Computed values

Be3Cu5S6Se2 [P3m1] was studied in DFT-PBEsol, where its heat of formation equals -0.48 eV per atom.
Within hybrid DFT (HSE06), WAs2 [C2/m] (+2.4% biaxial strain in (010), no Poisson relaxation) is found to have a N(E) within ~0.2 eV of E_F of 0.250 states/eV per atom, a strain energy per atom of 25.41 meV/atom and an average in-plane stress (σ_xx + σ_yy)/2 (tensile > 0) of 9.492 GPa.
GaSb2BP4 [Pm] was studied in hybrid DFT (HSE06), where its volume per atom equals 22.4 Å3/atom.
Y2In2GaN5 [R-3m] (-2.25% biaxial strain in the (10-10) plane) was studied in CHGNet 0.3.0 (machine-learned potential) (remark: without LO-TO splitting), where its highest phonon wavenumber at q = 0 (without LO–TO splitting) equals 523 1/cm.
Within hybrid DFT (HSE06), AlB3P2Sb2 [Cmm2] (pressure: 3 GPa) (remark: doubtful) is found to have a calculated energy band gap of 0.34 eV.
Within PET-MAD-S 1.6 (machine-learned potential), KIF2 [P63/mmc] is found to have a volume per atom of 26.1 Å3/atom.
Within LDA+SOC, Zr2PdSb3 [P-4m2] is found to have a N(E) within ~0.2 eV of E_F of 0.543 states/eV per atom.
Within DFT-PBEsol, Fe2CoB2 [P2/m] is found to have a net magnetization of 0.86 μB/atom.
Within DFT-PBEsol, KRbLaYTe3S [Pm] is found to have a polycrystalline P-wave velocity of 3.362 km s⁻¹, a polycrystalline transverse sound velocity of 1.916 km s⁻¹ and a Debye temperature from elastic constants of 194.3 K.
Within DFT (r2SCAN), Mn2FeCoHfZrSi4 [P2] is found to have a net magnetization of 0.83 μB/atom.
YSc2In2N5 [R-3m] was studied in PET-OMAD-S+D3(BJ) (machine-learned potential), where its heat of formation equals -1.24 eV per atom.
Ga2InN2As [P3m1] was studied in PET-MAD-S 1.6 (machine-learned potential), where its incompressibility equals 112 GPa.
ordered Rb0.5Li0.5Br [Immm] was studied in DFT (r2SCAN), where its volume per atom equals 31.5 Å3/atom. Measurements on Rb0.5Li0.5Br (Cmcm) find a volume of 31.56 Å³/atom (diffraction).
Ti3Cu [P4/mmm] was studied in DFT-PBEsol, where its heat of formation equals -0.07 eV per atom.
Ga3Al2P4N [R3m] was studied in DFT-PBEsol, where its volume per atom equals 18.5 Å3/atom.
Within WC, Pb3S2Se [P4/mmm] is found to have a calculated minimum direct band gap of 0.204 eV.
TiGaTa2C4 [P2/m] was studied in DFT (r2SCAN), where its ρ(300 K) equals 29.0 μΩ·cm.
Within DFT-PBEsol, NiCuAl [Cmcm] is found to have a Debye temperature from elastic constants of 435.9 K.
Within DFT (r2SCAN), MgZrZn [P4/nmm] is found to have a density of 5.134 g cm⁻³, an average nearest-neighbour interatomic distance of 2.856 Å, a cell length a of 3.121 Å, a cell parameter along the c axis of 12.02 Å and an average distance from the Zr site to its 13 nearest neighbors of 3.143 Å.
Mn2Cd2SSe3 [R3m] was studied in SevenNet-l3i5 (machine-learned potential) (remark: not the ground state), where its incompressibility equals 62 GPa.
Within DFT-PBEsol, hcp Li is found to have an incompressibility of 14 GPa. When Li (bcc, Im-3m) is measured, the bulk modulus is 12.1 GPa (single crystal, from stiffness constants).
Within PET-MAD-S 1.6 (machine-learned potential), CoIrGe2 [Pmn21] (-1% uniaxial strain along [010]) (remark: without LO-TO splitting) is found to have a highest phonon wavenumber at q = 0 (without LO–TO splitting) of 290 1/cm.
Ca2AgIn [P4/mmm] was studied in hybrid DFT (HSE06), where its incompressibility equals 35 GPa.
Within GW (G0W0@r2SCAN), LiCa2PSe [P4/mmm] (-3% (001) biaxial strain) is found to have a calculated minimum direct band gap of 2.612 eV.